Calculated properties

| compound | space group | system | theory | remark | result | measured |
|---|---|---|---|---|---|---|
| GeNi₅S₂ | I4/mmm | - | r2SCAN | - | mean density of states in a window of roughly ±0.4 eV centred on E_F 0.575 states/eV per atom | - |
| InPdRhY | F-43m | neutral Pd vacancy, 32-atom cell | HSE06 | - | mean density of states in a window of roughly ±0.4 eV centred on E_F 0.497 states/eV per atom | - |
| Al₂LaSi₂ | P-3m1 | neutral interstitial N, 45-atom cell | PBEsol | - | mean density of states in a window of roughly ±0.4 eV centred on E_F 0.330 states/eV per atom | - |
| As₄CuZr₂ | P-4m2 | - | PBEsol | - | mean density of states in a window of roughly ±0.4 eV centred on E_F 0.273 states/eV per atom | - |
| Cu₃Pd₄Sn₂ | C2/m | - | HSE06 | - | mean density of states in a window of roughly ±0.4 eV centred on E_F 0.260 states/eV per atom | - |
| Hf₂Ir | Fd-3m | Nb atom occupying a Hf lattice site (6-fold site), 1 in 16 | HSE06 | - | mean density of states in a window of roughly ±0.4 eV centred on E_F 0.635 states/eV per atom | - |
| MoNb₂Ru₉ | P4/mmm | neutral Mo vacancy, 48-atom cell | PBEsol | - | mean density of states in a window of roughly ±0.4 eV centred on E_F 1.106 states/eV per atom | - |
| Al₂AsInN₂ | Cm | P atom occupying a N lattice site (site 1 of 4), 1 in 12 | optB88-vdW | - | mean density of states in a window of roughly ±0.4 eV centred on E_F 0.051 states/eV per atom | - |
| C₂InSZr₄ | P-6m2 | neutral Zr vacancy (site 1 of 2), 32-atom cell | PBEsol | - | mean density of states in a window of roughly ±0.4 eV centred on E_F 0.331 states/eV per atom | - |
| MgNiSi | P4/nmm | Au atom occupying a Ni lattice site, 1 in 8 | HSEsol | - | mean density of states in a window of roughly ±0.4 eV centred on E_F 0.347 states/eV per atom | - |
| Ni₄PdSc | F-43m | - | HSE06 | - | mean density of states in a window of roughly ±0.4 eV centred on E_F 0.591 states/eV per atom | - |
| CuSeY₂ | R-3m | - | HSE12s | - | mean density of states in a window of roughly ±0.4 eV centred on E_F 0.633 states/eV per atom | - |
| Ga₂N₃Ti₅ | R-3m | - | PBEsol | - | mean density of states in a window of roughly ±0.4 eV centred on E_F 0.455 states/eV per atom | - |
| Mg₃Rh₄Ti | P4/mmm | Fe atom occupying a Rh lattice site, 1 in 16 | PBEsol | - | mean density of states in a window of roughly ±0.4 eV centred on E_F 0.474 states/eV per atom; spin polarization around the Fermi energy -23.69 %; M_tot per cell 2.469 μ_B; largest local spin magnetic moment μ_spin 2.415 μ_B | - |
| Ga₄La₂PtZn₃ | P-4m2 | neutral Ga self-interstitial, 30-atom cell | rev-vdW-DF2 | - | mean density of states in a window of roughly ±0.4 eV centred on E_F 0.342 states/eV per atom | - |
| orthorhombic P₂W | - | Rh atom occupying a W lattice site, 1 in 12 | r2SCAN | - | mean density of states in a window of roughly ±0.4 eV centred on E_F 0.185 states/eV per atom | - |
| Nb₂Pd₉V | P4/mmm | Ti atom occupying a Nb lattice site, 1 in 4 | r2SCAN | doubtful: the average over energy may be far from the value at the Fermi level itself, and can even change the other way | mean density of states in a window of roughly ±0.4 eV centred on E_F 0.593 states/eV per atom; spin polarization around the Fermi energy 37.79 % | - |
| Heusler Co₂GeMn | - | - | r2SCAN+rVV10 | - | mean density of states in a window of roughly ±0.4 eV centred on E_F 0.372 states/eV per atom; spin polarization around the Fermi energy 60.88 %; largest local spin magnetic moment μ_spin 3.222 μ_B | ordered moment 3.25 μB (for Mn, XMCD) |
| ordered Ba₀.₅Ca₀.₅RhGe | P4mm | As atom occupying a Ge lattice site (site 2 of 2), 1 in 8 | HSE06 | doubtful: the average over energy may be far from the value at the Fermi level itself, and can even change the other way | mean density of states in a window of roughly ±0.4 eV centred on E_F 0.371 states/eV per atom | - |
| ordered Ti₂Ge₀.₅Si₀.₅ | P4/mcc | - | N12 | - | mean density of states in a window of roughly ±0.4 eV centred on E_F 0.757 states/eV per atom | - |
| Al₄C₇PTi₁₂ | P-6m2 | far pair | rev-vdW-DF2 | - | mean density of states in a window of roughly ±0.4 eV centred on E_F 0.358 states/eV per atom | - |
| AlB₄Ti₃ | Pmmm | - | OFR2 | - | mean density of states in a window of roughly ±0.4 eV centred on E_F 0.442 states/eV per atom | - |
| Hf₂Pd₉V | P4/mmm | neutral Pd-on-Hf antisite defect, 24-atom cell | HISS | - | mean density of states in a window of roughly ±0.4 eV centred on E_F 0.365 states/eV per atom; spin polarization around the Fermi energy 6.71 %; M_tot per cell 3.72 μ_B; largest local spin magnetic moment μ_spin 2.181 μ_B | - |
| ordered Co₂HfSi₁.₅Ge₀.₅ | Amm2 | - | HSE06 | - | mean density of states in a window of roughly ±0.4 eV centred on E_F 0.297 states/eV per atom; alloy formation enthalpy from the I4/mmm parent compounds Co₂HfSi₂ and Co₂HfGe₂ 0.931 meV/atom | - |